Calculated properties

Co3Ni2Si10 [Immm], (001) biaxial strain, ε = -1.5% by LAK => density of states within about 0.4 eV of the Fermi level 0.193 states/eV per atom
CaNiCr3O8 [R-3m] by DFT-r2SCAN => calculated gap between filled and empty bands at the mesh's k-points, which can be wider than the band gap (0 if under 0.1 eV) 0.00 eV
γ-CuBr [F-43m], +3% biaxial strain in the (001) plane by GFN1-xTB (tight binding) => lowest optical phonon at the zone centre (negative if imaginary) 156.8 cm⁻¹
Ti2SSe3 [P3m1] by PBE+D3(BJ) => density of states within about 0.4 eV of the Fermi level 0.313 states/eV per atom
CuIn [Pm-3m] by revTPSS (remark: doubtful: it includes the strain energy of another functional's geometry) => energy relative to the Imma structure 7.84 meV/atom
Al3P2As [P3m1], uniaxially strained by -1.5% along [0001] by SevenNet-0 (machine-learned potential) => lowest optical phonon at the zone centre (negative if imaginary) 83.00 cm⁻¹
lonsdaleite Si, uniaxially strained by +0.8% along [0001] by DFT (LDA) => volume 20 Å³ per atom [lab value: unstrained Si (Fd-3m): volume = 20.02 Å³/atom (diffraction)]
BaZrSi3O9 [P-6c2], -3% biaxial strain in the (0001) plane by DFT-PBE => strain normal to the (0001) plane 2.575 %
cubic Laves phase HfV2 by revPBE => lowest optical phonon at the zone centre (negative if imaginary) -103.0 cm⁻¹
Mg4Zn3O7 [R3m], +1% equibiaxial strain in (0001), other strain components zero by PET-OMat-S+D3(BJ) (machine-learned potential) => energy relative to the unstrained cell 2.353 meV/atom, mean in-plane stress, positive in tension 3.879 GPa
HfZr2TiO8 [P-4m2], under 16 GPa by optB86b-vdW+U => calculated smallest direct gap 2.811 eV
Hf2ZrO6 [P-3m1] by DFT-PBE => lattice constant a 3.604 Å, lattice constant c 8.830 Å, density 9.095 g/cm³, mean distance to the nearest neighbour 2.206 Å
YNi4Si2 [P4_2/mnm] by DFT-PBE => lattice constant a 7.211 Å, lattice constant c 3.623 Å
Li4GeCO6 [C2] by DFT-PBEsol => mean electron mass 1.27 electron masses
monoclinic K2SnCl6 by HSEsol => calculated smallest direct gap 4.193 eV
rhombohedral perovskite RbGeI3, (10-10) biaxial strain, ε = -1.5% by DFT-PBEsol => volume 39 Å³ per atom [lab value: unstrained RbGeI3 (Pm-3m): volume = 43.07 Å³/atom (diffraction)]
Cr2Tl [I4/mmm] by DFT-PBEsol => density of states within about 0.2 eV of the Fermi level 0.928 states/eV per atom, mean Fermi velocity 2.961 10⁵ m/s, shear modulus (Hill average) 71.18 GPa, Young's modulus (Hill average) 187.2 GPa, elastic constant C11 293.1 GPa, elastic constant C12 104.8 GPa
HgCdSe2 [P3m1] by Stillinger-Weber (force field) => elastic constant C44 22.25 GPa, Poisson's ratio (Hill average) 0.297, longitudinal speed of sound in a polycrystal 3.492 km/s, transverse speed of sound in a polycrystal 1.875 km/s, elastic Debye temperature 205.5 K
LiTaO3 [P4/mbm] by DFT-PBE => volume 12 Å³ per atom [lab value: LiTaO3 (R3c): volume = 10.56 Å³/atom (diffraction)]
KNa2BN2 [I4/mmm] by PET-OMat-S (machine-learned potential) => elastic constant C44 1.37 GPa
PtGeNi2Si4 [P2/m] by DFT-PBE => energy of formation -0.3 eV per atom
SrTiO3 [P4mm], under 1.5 GPa by HSEsol => calculated band gap 3.2 eV [lab value: SrTiO3 (perovskite, Pm-3m) at ambient pressure: band gap = 3.3 eV]
CdAlTlTe4 [I-4] by DFT-PBE => volume 35 Å³ per atom
Ge2BiSbTe5 [R3m] by r2SCAN+rVV10 (remark: doubtful: the gap is so narrow that the bands may be inverted) => mean electron mass 0.18 electron masses